{"compound": "PbZn₄SSe₄", "space_group": "R3m", "method": "evGW0@PBEsol", "calculated band gap [eV]": 1.09}
{"compound": "ordered Sc₀.₅In₀.₅N", "space_group": "R-3m", "method": "WC", "calculated band gap [eV]": 1.84}
{"compound": "ordered CdS₀.₂₅Se₀.₇₅", "space_group": "Pm", "system": "-0.8% isotropic strain within the (001) plane", "method": "evGW0@r2SCAN", "calculated band gap [eV]": 1.53}
{"compound": "ZnTe", "space_group": "F-43m", "system": "+3% shear strain between [001] and [110]", "method": "HLE16", "calculated band gap [eV]": 2.03, "measured": "unstrained ZnTe (zincblende, F-43m): band gap 2.28 eV (300 K)"}
{"compound": "SnSi₅C₆", "space_group": "P3m1", "system": "-1.6% isotropic strain within the (0001) plane", "method": "HSE06", "calculated band gap [eV]": 1.38}
{"compound": "ordered CoGa₀.₂₅Al₀.₇₅", "space_group": "Pmmm", "method": "LDA (VWN)", "calculated band gap [eV]": 0.00}
{"compound": "scheelite ScVO₄", "method": "DD-RSH-CAM", "calculated band gap [eV]": 5.08, "measured": "ScVO4 (I41/amd): optical gap 3.49 eV (77 K, lowest band of the luminescence excitation spectrum)"}
{"compound": "RbNa2Sc3Te6", "space_group": "Cm", "method": "r2SCAN", "calculated band gap [eV]": 1.11}
{"compound": "CuAl3As2Se2", "space_group": "P-4m2", "method": "mBJ", "calculated band gap [eV]": 1.58}
{"compound": "delafossite LaCuO2", "space_group": "R-3m", "system": "+1% uniaxial strain along [11-20]", "method": "r2SCAN", "calculated band gap [eV]": 2.68}
{"compound": "ordered Zr₀.₂₅Ti₀.₇₅S₁.₇₅Se₀.₂₅", "space_group": "P3m1", "system": "at the lattice parameters of ZrSn₃S₇Se", "method": "optB88-vdW", "calculated band gap [eV]": 0.15}
{"compound": "ordered Ti₀.₅Hf₀.₅", "space_group": "P4/mmm", "method": "HSE06", "calculated band gap [eV]": 0.00}
{"compound": "LaRhGe3", "space_group": "I4mm", "method": "r2SCAN+rVV10", "calculated band gap [eV]": 0.00, "measured": "band gap 0 eV (a metal, no gap)"}
{"compound": "Ba₂SiF₈", "space_group": "C2/m", "method": "HSE06", "calculated band gap [eV]": 8.46}
{"compound": "SbAsS₃", "space_group": "Pmn2₁", "method": "HSE06+D3(BJ)", "calculated band gap [eV]": 1.65, "measured": "SbAsS3 (amorphous): optical gap 1.87 eV (film, 298 K, indirect allowed Tauc fit, after 532 nm laser illumination, optical transmission)"}
{"compound": "SrSnF₆", "space_group": "Fm-3m", "method": "LDA", "calculated band gap [eV]": 5.72}
{"compound": "Mg₂ZnO₃", "space_group": "P-6m2", "system": "+2% isotropic strain within the (0001) plane", "method": "PBEsol+U", "calculated band gap [eV]": 1.99}
{"compound": "YNi₂Ga", "space_group": "R-3m", "method": "BLYP", "calculated band gap [eV]": 0.00}
{"compound": "Sn₂C", "space_group": "I-4m2", "method": "MS-B86bl", "calculated band gap [eV]": 0.00}
{"compound": "CrAg₃S₄", "space_group": "P-43m", "system": "at the lattice parameters of CrAg₃Se₄", "method": "TASK", "calculated band gap [eV]": 0.00}
{"compound": "MnRuPdAl", "space_group": "F-43m", "method": "r2SCAN+SOC", "remark": "not the ground state", "calculated band gap [eV]": 0.00}
{"compound": "Hf₂PtSe₃STe₂", "space_group": "Cm", "method": "HSE03", "calculated band gap [eV]": 0.55}
{"compound": "zinc-blende BeS", "space_group": "F-43m", "method": "HSE06+D3(BJ)", "calculated band gap [eV]": 4.07, "measured": "band gap 5.5 eV"}
{"compound": "ordered Y₃CuAl₀.₅In₁.₅", "space_group": "I4mm", "method": "HSE06", "calculated band gap [eV]": 0.00}